Simulation summary

Formula, Space group, Functional, Remark, Formation energy from the elements [eV atom⁻¹], lab value
CsN3, R-3m, PBEsol, -, -0.2, CsN3 (I4/mcm): formation enthalpy -9.915 kJ/mol (thermochemical measurement)
Y2ZnAl, P4/mmm, HSE06, doubtful: it includes the strain energy of another functional's geometry, -0.5, -
Sr₃LaO₄, C2/m, SOGGA, -, -2.8, -
In₃BP₃Sb, Amm2, r2SCAN, -, -0.1, -
ZrNi₂Cu, I4/mmm, LDA, -, -0.4, -
KAuC₂, P4₂/mmc, PBEsol, -, 0.3, -
Pt₃Pd₃Ag₃CdIn₂, Cmm2, MS-B86bl, -, -0.2, -
Ta₃NbV₂N₆, P-6, SCAN+rVV10, -, -1.3, -
Nb₂Ti₂CN, Pm, PBEsol, doubtful: it relaxed to a cell whose proportions differ from the given one's by over 8%, -1.0, -
Ga₃AlSbP₃, Pm, PET-OMAD-S (machine-learned potential), -, -0.3, -
Pt4Al7Sn, P-43m, PBEsol, -, -0.8, -
Pb3Mg2Se2Te3, Imm2, PBEsol, -, -0.6, -
Mo₃WIr₂Cu₂, C222, HSE06, -, 0.1, -
YNb₂Ru₃, P4/mmm, HSE06, doubtful: it includes the strain energy of another functional's geometry, -0.5, -
BeAg₂SiTe₄, I-42m, LDA, doubtful: it includes the strain energy of another functional's geometry, 0.0, -
K2TeSe3, Cc, MACE-MPA-0 (machine-learned potential), -, -0.7, -